First-principles data

Crystal	Symmetry	Case	Theory	Remark	Result	measured
Fe2RuGa3	P4/mmm	-	HSEsol	doubtful: it relaxed to a cell whose proportions differ from the given one's by over 8%	near-Fermi-level density of states (DOS, window half-width ≈ 0.2 eV) 0.323 states/eV per atom; spin polarisation near the Fermi level -30.36 %; max. atomic spin moment m_s 2.798 Bohr magnetons	-
CuGeSbTe	R3m, #160	-	GGA-PBEsol	-	volume 26.7 Å^3/atom	-
ZnOsNa₂C₆N₆	Fm3̄m, #225	-	DD-r2SCANH	-	calculated E_gap 5.16 eV	-
BiSc₆Sb₂S₃	C2/m, #12	-	PET-MAD-S 1.6 (machine-learned potential)	-	Hill shear modulus 51.13 GPa; VRH-averaged elastic modulus E 125.7 GPa; highest zone-center phonon frequency of the computed cell 282.6 1/cm; alloy formation enthalpy from the R3̄m parent compounds Sc₂BiS and Sc₂SbS 7.759 meV/atom; Poisson's ratio (Voigt–Reuss–Hill average) 0.229; longitudinal sound velocity v_l (polycrystalline) 5.240 km s⁻¹	-
TaSiP₂	Amm2, #38	-	PET-OMAD-S (machine-learned potential)	without LO-TO splitting	maximum zone-center phonon frequency (no LO-TO splitting) 408 1/cm	-
Hf₂OS	P6₃/mmc, #194	-	HISS	-	calculated E_gap 0.00 eV	-
GaAlN2	Pmc21	-2% biaxial strain in the (001) plane	r²SCAN	-	volume 10.6 Å^3/atom	-
TiNbMoGe	P4mm	-	HSE06	-	volume 15.9 Å^3/atom	-
AgSrO₂	C2/m, #12	-1.2% uniaxial deformation along [001]	HSE06	-	calculated lowest direct band-gap energy E_dir 1.684 eV	-
Te	P3₁21, #152	at 0.5 GPa	LDA	-	volume 30.7 Å^3/atom	Te (P3221) at ambient pressure: volume = 33.77 Å³/atom (diffraction)
Ba3CaSbTe2Cl	Immm	-	mBEEF	-	volume 40.5 Å^3/atom	-
GaAlBaB₂O₇	R3, #146	+2.4% uniaxial deformation along [112̄0]	r2SCAN+D4	-	softest optical mode frequency at q = 0 (negative if unstable) 47.89 1/cm; ε_∞ (isotropic average) 2.507; long-wavelength refractive index n_∞ averaged over polarisation directions 1.583	-
CuRh	I4₁/amd, #141	-	r²SCAN	-	volume 12.7 Å^3/atom	-
Rh₂Cr	Immm, #71	-	HSE06	not the ground state; doubtful	aggregate shear-wave velocity V_S 3.395 km s⁻¹; Θ_D (elastic) 482.9 K	-
MoHfGe	Pnma, #62	-1% biaxial strain parallel to (010)	GGA-PBEsol	-	volume 16.6 Å^3/atom	-
HfIn₂Br₆	C2/m, #12	-	optB88-vdW	doubtful	effective mass of electrons 1.44 m0	-